Simulation summary

- La3ZnIn2 [P-3m1, #164]: PBEsol theoretical energy band gap 0.00 eV
- SrZn2Sn2 [P21/m], (100) surface, 14.0 Å film: r²SCAN theoretical energy band gap 0.00 eV
- HfCu4Zn4 [I4/mmm, #139], (110) slab, d_slab = 11.9 Å: HSE06 theoretical energy band gap 0.00 eV
- YZnAsO [R-3m, #166]: SOGGA theoretical energy band gap 0.58 eV [measured: YZnAsO (P4/nmm): band gap = 1.9 eV (optical)]
- SbSeCl [C2/m, #12]: HSE06+D3 theoretical energy band gap 1.54 eV
- In3Ga2AsSb4 [Imm2, #44]: HISS theoretical energy band gap 0.51 eV
- Pd2Te [I4/mmm], (001) surface, 16.5 Å film: HSE06 theoretical energy band gap 0.00 eV
- ordered In0.875Ga0.125Se [R3m, #160]: HISS theoretical energy band gap 1.57 eV
- YBiMo2N6 [C2/c, #15]: HSE06 theoretical energy band gap 2.21 eV
- MgNi6In5 [C2/m, #12], (100) slab, d_slab = 19.6 Å: HSE06 theoretical energy band gap 0.00 eV
- In2GaAlTe4 [I-42m, #121], (100) slab, d_slab = 16.6 Å: r²SCAN (remark: doubtful: the cells may differ in a second way, such as a distortion that only some of them made, so their differences needn't come from the stated change) theoretical energy band gap 0.56 eV
- V3Ag2 [Fmmm, #69]: SOGGA theoretical energy band gap 0.00 eV
- Co4Sb4Te3S [P1, #1]: HSE06 theoretical energy band gap 0.00 eV
- TiNbO4 [Pmma, #51], (100) slab, d_slab = 3.9 Å: r2SCAN+D3(BJ) theoretical energy band gap 0.00 eV
- Sr4ZnIn3 [P4/mmm, #123], (110) slab, d_slab = 5.6 Å: PBEsol theoretical energy band gap 0.00 eV
- RbBeI3 [C2/m, #12], (001) slab, d_slab = 6.0 Å: HSE06 theoretical energy band gap 5.01 eV
- Ni4Cu4Zn [I4/mmm, #139], (001) slab, d_slab = 7.1 Å: vdW-DF3-opt1 theoretical energy band gap 0.00 eV
- MnCo3Ga2 [Cmmm, #65], (010) slab, d_slab = 11.9 Å: HSE06 theoretical energy band gap 0.00 eV
- Hf2Zn3 [Cmcm, #63], (001) slab, d_slab = 6.3 Å: HISS theoretical energy band gap 0.00 eV
- AuBi [Fm-3m, #225], (110) slab, d_slab = 14.4 Å: HISS+SOC theoretical energy band gap 0.00 eV
- ordered Ge0.75Si0.25 [P21/m, #11], (010) slab, H-terminated 11.8 Å slab: HSE06 theoretical energy band gap 1.53 eV
- Cu3Au-type AuAg3: PBEsol theoretical energy band gap 0.00 eV
- Hf2TiGe2 [P4/mbm, #127], (101) slab, d_slab = 9.8 Å: PBEsol theoretical energy band gap 0.00 eV
- UPb2TeO8 [P21/c, #14], (001) slab, d_slab = 7.9 Å: LDA+U theoretical energy band gap 2.60 eV